First-principles data

Compound; Space group; Case; observed; Functional; Volume per atom [Å³ per atom]
TaWS₂Te₂; P3m1; -; -; rVV10; 23
Cs₂KMoBrF₅; I4mm; biaxial ε_∥ = +1.5%, (001) plane; -; r²SCAN; 24
GaB2P2Sb; P3m1; -; -; PET-OMat-S (machine-learned potential); 17
Ti₂V₃Pd; R3̄m; -; -; AM05; 15
Pb₄S₇O; P1; -; -; r²SCAN; 26
ScZrSnC; P6̄m2; -; -; optB88-vdW; 18
BaCaBiF; P4/nmm; -; -; BEEF-vdW; 32
Cd2GeSe4; I-42m; +0.8% biaxial strain in the (001) plane; -; PBEsol; 28
Ag₂Au₂SnSb; P4mm; -; -; PBEsol; 20
In2Al2PAs3; Fmm2; -; -; PBEsol; 25
CdZn₄Se₄Te; R3m; -; -; r²SCAN; 25
Sc₃As₂; R3̄m; -; Sc3As2 (Pnma): volume 20.49 Å³/atom (diffraction); HISS; 23
Gd₃NiAg₂; P4/mmm; -; -; PBEsol; 22
cubic VN; -; -; volume 8.77 Å³/atom (diffraction); HSE06; 8
GaH₃; Immm; -; -; r2SCAN+D3(BJ); 9
Zn₂Mg₂SeTe₃; R3m; -; -; r²SCAN; 29
Hf₂GaN; R3m; under 5 GPa; -; MACE-MPA-0 (machine-learned potential); 15
MnIr₂Ga; P4/mmm; -; -; HSE06; 14
Co₄AlIn₂Ge; Pmmm; -; -; r2SCAN+rVV10; 13
Mo₂Si; I4/mcm; -; -; LDA; 14
zinc-blende ZnSe; -; biaxial ε_∥ = -1%, (110) plane; unstrained ZnSe (F-43m): volume 22.55 Å³/atom (diffraction); PET-MAD-S 1.6 (machine-learned potential); 22
Zr₃TiN₂; Amm2; -; -; r²SCAN; 15
Ag₂In₂SeS₃; C2; -; -; LDA; 24
LiTcF₆; Fm3̄m; -; -; AM05; 15
SrCaO₂; P4/mmm; -; -; PET-OMat-S+D3(BJ) (machine-learned potential); 16
CBrN; Pmmn; under 8 GPa; -; r2SCAN+rVV10; 16
Na₄ZnAsP; R3m; -; -; PBEsol+U; 26
SrMg2P2O8; P-3; -; -; r²SCAN; 14
ZrPtPd₂; P4/mmm; -; -; PET-OMAD-S (machine-learned potential); 16
MgGa3; P4/mmm; -; -; TM; 17
Ga₅AlP₆; P3m1; -; -; PBEsol; 20
CaGeS₂; Pm; -; -; r²SCAN; 23